[DFT (r2SCAN)] Nb₂Bi in P4/nmm, no. 129: mean atomic volume = 23.0 A^3/atom
[rev-vdW-DF2] indium(II) sulfide (InS) in C2/m, no. 12: mean atomic volume = 23.6 A^3/atom; vs observed: InS (Pnnm): volume 23.29 Å³/atom (diffraction)
[DFT (r2SCAN)] Li₃PdHF₂ in P3m1, no. 156: mean atomic volume = 9.5 A^3/atom
[DFT (r2SCAN)] La₃B₂N₃ in P2/m, no. 10: mean atomic volume = 15.9 A^3/atom
[DFT (r2SCAN)] lithium tetrahydridoborate (LiBH₄) in P4₂/nmc, no. 137: mean atomic volume = 7.7 A^3/atom
[r2SCAN+rVV10] Ba₂NbO₂F₃ in I-4m2, no. 119: mean atomic volume = 15.8 A^3/atom
[DFT (r2SCAN)] monoclinic argentic oxide: mean atomic volume = 13.5 A^3/atom; vs observed: volume 13.25 Å³/atom (diffraction)
[r2SCAN+rVV10] RbCu₃Cl₄ in C2, no. 5: mean atomic volume = 23.2 A^3/atom
[DFT (r2SCAN)] SrPdP in P-6m2, no. 187: mean atomic volume = 22.1 A^3/atom
[rev-vdW-DF2] CsCu2S2 in Pnnm: mean atomic volume = 22.5 A^3/atom
[DFT (r2SCAN)] AcAlSi in I4₁md, no. 109: mean atomic volume = 25.1 A^3/atom
[DFT (r2SCAN)] CaIrP in P2₁3, no. 198: mean atomic volume = 19.7 A^3/atom
[r2SCAN+rVV10] sodium iodide (NaI) in F-43m, no. 216: mean atomic volume = 43.3 A^3/atom; vs observed: NaI (Fm-3m): volume 33.90 Å³/atom (diffraction)
[DFT (r2SCAN)] AgS₂ in Cc, no. 9: mean atomic volume = 21.7 A^3/atom
[DFT (r2SCAN)] Nb₂Sn in Cmcm, no. 63: mean atomic volume = 19.1 A^3/atom
[vdW-DF-cx] CaSeBr in P21/c: mean atomic volume = 25.0 A^3/atom
[r2SCAN+rVV10] CsRbSiTe₃ in C2/m, no. 12: mean atomic volume = 41.9 A^3/atom
[DFT (r2SCAN)] CsCO₂N₄ in P-1, no. 2: mean atomic volume = 15.3 A^3/atom; vs observed: volume 15.01 Å³/atom (153 K, diffraction)
[hybrid DFT (HSE06)] YGaS₂ in R-3m, no. 166: mean atomic volume = 24.0 A^3/atom
[r2SCAN+rVV10] ThIrBeSi2 in I4mm: mean atomic volume = 16.7 A^3/atom
[r2SCAN+rVV10] LiSbN₂ in Pmc2₁, no. 26: mean atomic volume = 12.8 A^3/atom
[DFT (r2SCAN)] PbIn₂O₄ in Fd-3m, no. 227: mean atomic volume = 15.2 A^3/atom
[r2SCAN+rVV10] beta-hafnium chloronitride: mean atomic volume = 16.9 A^3/atom
[r2SCAN+rVV10] Sr(BrO3)2 in Fdd2: mean atomic volume = 15.8 A^3/atom
[DFT (PBEsol)] ilmenite-type LiNbO3 in R-3: mean atomic volume = 11.1 A^3/atom; vs observed: volume 11.26 Å³/atom (diffraction)
[DFT (r2SCAN)] tetragonal potassium azide: mean atomic volume = 16.3 A^3/atom; vs observed: volume 16.62 Å³/atom (diffraction)
[DFT (r2SCAN)] CaRuB in P4/nmm, no. 129: mean atomic volume = 21.4 A^3/atom
[DFT (r2SCAN)] RbAl₃Te₅ in Cm, no. 8: mean atomic volume = 35.6 A^3/atom
[DFT (r2SCAN)] dipotassium ditungstate (K₂W₂O₇) in P2₁/c, no. 14: mean atomic volume = 14.6 A^3/atom; vs observed: volume 14.36 Å³/atom (diffraction)
[DFT (r2SCAN)] YCoGa5 in P4/mmm: mean atomic volume = 16.9 A^3/atom
[DFT (PBEsol)] LiTi₂Al₃ in Cmmm, no. 65: mean atomic volume = 15.5 A^3/atom
[r2SCAN+rVV10] BS in P-3m1: mean atomic volume = 13.9 A^3/atom